Task: estimate the HSE06@PBE result for trigonal selenium (Se) (P3121) (at a (0001) biaxial strain of -0.8%).
Answer: theoretical largest gap near E_F 0.712 eV and theoretical energy gap between occupied and unoccupied states 0.712 eV
In the lab, unstrained Se (grey (trigonal), P3121) shows a band gap of 1.8 eV.

Task: estimate the DFT (PBEsol) result for hexagonal AgAuIn2O4 (P-6m2) (remark: doubtful).
Answer: electronic density of states near the Fermi level (within about 0.2 eV) 0.082 states/eV per atom

Q: What does DFT-LDA give for hexagonal BaSn5(11-20) (P6/mmm) (10.7 Å thin film)?
A: The theoretical bandgap energy is 0.0 eV.
When bulk BaSn5 (hP6-BaSn5 type, P6/mmm) is measured, the band gap is 0 eV (a metal, no gap).

Task: estimate the optB86b-vdW result for LaC2 (Fmmm).
Answer: electronic density of states near the Fermi level (within about 0.4 eV) 0.355 states/eV per atom

Q: What does LDA (VWN) give for a (111) film of NiAg3 (about 9 Å thick, with Pt for the outermost Ag)?
A: The electronic density of states near the Fermi level (within about 0.2 eV) is 1.248 states/eV per atom, the spin polarisation in the vicinity of the Fermi level is -55.62 % and the highest spin magnetic moment among all atomic sites is 0.506 μ_B.

Task: estimate the HSE06@PBE result for the (110) face of tetragonal lithium gallate (LiGaO2) (P4/mmm) (6.4 Å thin film).
Answer: theoretical bandgap energy 2.0 eV
Experiment gives bulk LiGaO2 (orthorhombic, Pna21) a band gap of 5.6 eV.

Q: What does PET-OMAD-S (machine-learned potential) give for a neutral Nb vacancy in NbAlN2 (P-3m1) (under +2.4% of biaxial strain in the (0001) plane (on the ordered crystal's own axes), 36-atom cell, from the pure elements)?
A: The ΔE_f is 2.4 eV.

Task: estimate the DFT (PBE) result for galena (lead(II) sulfide).
Answer: G_Hill 29.68 GPa, polycrystalline Young's modulus (Hill) 74.91 GPa, elastic stiffness constant C11 122.5 GPa, elastic stiffness constant C12 17.52 GPa, elastic stiffness constant C44 19.87 GPa and Poisson's ratio from the Hill-averaged bulk and shear moduli 0.262
In experiments on PbS (Fm-3m), the shear modulus is 31.9 GPa (295 K, Voigt-Reuss-Hill average of measured elastic constants), the Young's modulus is 84 GPa (cubic, polycrystal, 293 K), the C11 is 127 GPa (rock salt, 300 K), the C12 is 29.8 GPa (cubic), the C44 is 25 GPa (galena, single crystal, 298 K) and the Poisson's ratio is 0.28 (galena, isotropic mean value for mineral).

Task: estimate the PBE+U result for calcite calcium carbonate (R-3c).
Answer: theoretical bandgap energy 5.1 eV

Q: What does PBE+U give for the V_Mg× defect in tetragonal Mg2CdZnO4 (P4/mmm) (32-site supercell)?
A: The theoretical largest gap near E_F is 0.985 eV and the theoretical energy gap between occupied and unoccupied states is 0.000 eV.

Task: estimate the DFT (PBEsol) result for hexagonal TaNbN2 (P-6m2).
Answer: heat of formation -1.4 eV per atom

Task: estimate the DFT-LDA result for a film, in (001) orientation, of nickel monosilicide (NiSi) (ca. 8 Å thick).
Answer: E_vac − E_F 4.7 eV